## double perovskite Sr$_2$CoUO$_6$
r2SCAN+U results
total magnetic moment per atom: 0.00 μB/atom

## Zr2Mn3Si in R-3m
r²SCAN results
total magnetic moment per atom: 0.27 μB/atom

## LiScSiO$_4$ in C2/m, no. 12
r²SCAN results
total magnetic moment per atom: 0.00 μB/atom

## Cs$_2$MgI$_4$ in Ama2, no. 40
r2SCAN+rVV10 results
total magnetic moment per atom: 0.00 μB/atom

## BaNi5Ga3 in Cmcm
r²SCAN results
total magnetic moment per atom: 0.00 μB/atom

## LaRhIn in P-62m
GGA-PBE results
total magnetic moment per atom: 0.00 μB/atom

## Bi$_2$NiO$_2$F$_4$ in I4/mmm, no. 139
r²SCAN results
total magnetic moment per atom: 0.00 μB/atom

## AgCrSe2 in R-3m
r2SCAN+rVV10 results
total magnetic moment per atom: 0.00 μB/atom
experiment: AgCrSe2 (hexagonal delafossite-type, polar R3m): saturation moment per atom = 0.7 μB (single crystal, in a saturating field, pulsed-field magnetization)